Calculated properties

With PET-OMAD-S (machine-learned potential), we obtain for TaTiCN in R-3m a B0 of 275 GPa.
With r²SCAN, we obtain for Co3Ag2Ir in P2/m a ΔEf of 0.33 eV/atom.
Calculations on Zr8SeS3 in Imm2 with HSEsol yield an electronic density of states near the Fermi level (within about 0.4 eV) of 0.360 states/eV per atom and an energy relative to the composition-weighted average of Zr2S and Zr2Se in their P63/mmc forms of 6.364 meV per atom.
Calculations on InZnHf2 in P4/mmm with SCAN yield an electronic density of states near the Fermi level (within about 0.2 eV) of 0.769 states/eV per atom and a Fermi-surface average of vF of 3.492 10⁵ m/s.
With PBEsol, we obtain for KCsSbH in P3m1 an electron effective mass m* of 0.29 m0.
With rVV10, we obtain for TiSnTe4 in P2/m (at 1.5 GPa) a lowest zone-centre optic mode frequency (negative when imaginary) of 46.89 cm-1.
Calculations on Al2CoSc in P4/mmm with r²SCAN yield a calculated density of 4.315 g/cc, an average distance from each atom to its closest neighbor of 2.704 Å, an average distance from Sc to its 8 nearest neighbors of 2.764 Å and an average distance from Co to its 8 nearest neighbors of 2.764 Å.
Calculations on CuCaGe in P4/nmm with HSE06 yield a V/N of 20.3 Å³/atom. Measurements on CuCaGe (Pna21) find a volume of 19.46 Å³/atom (diffraction).
Calculations on Au2BaO4 in I41/a with HSE06 yield a calculated energy band gap of 3.08 eV.
With r²SCAN, we obtain for Ge3Si5 in R3m (remark: without LO-TO splitting) an ω_max(Γ) of 491 cm-1.
Calculations on TlGeP in P3m1 (on the lattice of AlGeP) with r2SCAN+SOC yield a calculated energy band gap of 0.29 eV.
With HSEsol, we obtain for rock salt ScS (+1.2% uniaxial strain along [110]) a V/N of 17.0 Å³/atom. In experiments on unstrained ScS (Fm-3m), the volume is 17.23 Å³/atom (diffraction).
With LDA+SOC, we obtain for Au5Ni in Cmmm a calculated energy band gap of 0.00 eV.
Calculations on CdRbAsBr3Cl3 in P1 with PBE0+SOC yield a calculated smallest valence-to-conduction band gap at the same k-point of 4.699 eV.
With r²SCAN, we obtain for kesterite SnZnCu2S4 (-1.5% uniaxial strain along [001]) a V/N of 19.8 Å³/atom. Experimentally, unstrained SnZnCu2S4 (I-4) has a volume of 20.02 Å³/atom (293 K, diffraction).
Calculations on Al3Rh2Ti in P4/mmm (+0.75% biaxial strain in the (001) plane) with r²SCAN yield a V/N of 14.3 Å³/atom.